formula & space group & system & functional & computed electronic band gap [eV] & expt. \\
\hline
CuZr & Pm-3m & under uniaxial strain of +1% in the [110] direction & LAK & 0.00 & - \\
cubic BAs & F-43m & - & HSE06@PBE & 1.86 & band gap 1.81 eV (cubic) \\
S & P3221 & under uniaxial strain of +1.5% in the [1-100] direction & HSE06 & 2.79 & unstrained S (orthorhombic, Fddd): band gap 2.6 eV \\
EuSnN2 & P3m1 & - & SCAN & 0.00 & - \\
ordered CdSe0.5Te0.5 & P3m1 & -1% equibiaxial strain in (11-20) & PW91 & 0.26 & - \\
antifluorite Mg2Pb & - & at p = 3 GPa & r2SCAN+SOC & 0.00 & - \\
TaVMoO8 & Cm & - & PBEsol+U & 1.44 & - \\
4H-GaSe & - & under uniaxial strain of -0.5% in the [11-20] direction & r²SCAN & 1.47 & GaSe (P63mc): band gap 3.5 eV (film, 1 layer, 77 K, scanning tunnelling spectroscopy) \\
RuCoNi & Cm & -1.2% equibiaxial strain in (100) & GGA-PBEsol & 0.00 & - \\
LaTiNO2 & Pmma & - & GGA-PBEsol & 0.73 & - \\
LiPbBi & F-43m & - & revPBE & 0.00 & - \\
BaPb2C2O6F2 & R-3m & -2.25% biaxial strain in the (10-10) plane, other dimensions held & rev-vdW-DF2 & 4.06 & - \\